DFT results

| Crystal | Space group | Method | Result | measured |
|---|---|---|---|---|
| ZrNb3 | Pm-3n | r2SCAN | enthalpy of formation 0.15 eV per atom | - |
| Li3CrF6 | No. 12 | r²SCAN+U | density 3.01 g/cc; signed distance to the hull of all other phases (positive above) 39 meV atom⁻¹ | - |
| Na4CuO4 | No. 2 | r2SCAN | density 3.01 g/cc; signed distance to the hull of all other phases (positive above) 101 meV atom⁻¹; crystal binding energy relative to isolated atoms 3.35 eV per atom | - |
| CdPd2F6 | No. 141 | r2SCAN | magnetic moment per atom 0.00 μB per atom | - |
| Gd2Ir5Be2Sn | No. 127 | r2SCAN | enthalpy of formation -0.73 eV per atom | - |
| Mg3TeS2 | No. 169 | r2SCAN | average volume per atom 25.9 Å^3/atom | - |
| NbReO4Cl4 | No. 8 | HSE06+D3 | calculated band gap Eg 2.91 eV | - |
| Mn4H9 | No. 166 | r2SCAN | average volume per atom 6.2 Å^3/atom | - |
| KCl3 | No. 10 | r2SCAN | enthalpy of formation -1.17 eV per atom | - |
| MnCuSb | P4/nmm | PBE | magnetic moment per atom 0.00 μB per atom | - |
| K2PtH6 | No. 225 | PBE | density 3.34 g/cc; signed distance to the hull of all other phases (positive above) -85 meV atom⁻¹; crystal binding energy relative to isolated atoms 2.73 eV per atom | - |
| NiThSe | No. 194 | r2SCAN | enthalpy of formation -1.08 eV per atom | - |
| Rb2CrF6 | P63mc | r²SCAN+rVV10 | average volume per atom 15.6 Å^3/atom | Rb2CrF6 (Fm-3m): volume = 17.20 Å³/atom (diffraction) |
| Lu2YB6 | P6/mmm | r2SCAN | compression modulus 177 GPa | - |
| Ca5SbAs2 | No. 140 | PBE | average volume per atom 28.4 Å^3/atom | - |
| CoNi2Sn4 | No. 12 | r2SCAN | density 8.76 g/cc; signed distance to the hull of all other phases (positive above) 47 meV atom⁻¹; crystal binding energy relative to isolated atoms 3.94 eV per atom; D(EF) 0.50 per eV per atom | - |
| orthorhombic Ba2SiO4 | Pnma | r2SCAN | density 5.44 g/cc; signed distance to the hull of all other phases (positive above) -76 meV atom⁻¹; crystal binding energy relative to isolated atoms 6.14 eV per atom | density = 5.4 g/cm³ |
| ErS2 | No. 62 | r2SCAN | enthalpy of formation -1.78 eV per atom | - |
| FeScF6 | No. 148 | r²SCAN+U | maximum local moment m_max 4.12 μB; magnetic polarization J 0.00 T; E(lowest non-FM order) − E(FM) -2.1 meV per magnetic atom | - |
| Gd2Pd2Pt5 | C2 | r2SCAN | average volume per atom 17.9 Å^3/atom | - |
| CdMn3Te4 | No. 115 | r2SCAN | enthalpy of formation -0.58 eV per atom | - |
| MgMn2Ga4 | No. 127 | r2SCAN | average volume per atom 16.1 Å^3/atom | - |
| Cr2ReSi6 | No. 139 | r2SCAN | compression modulus 224 GPa | - |
| Nb3InH | No. 40 | r2SCAN | average volume per atom 15.5 Å^3/atom | - |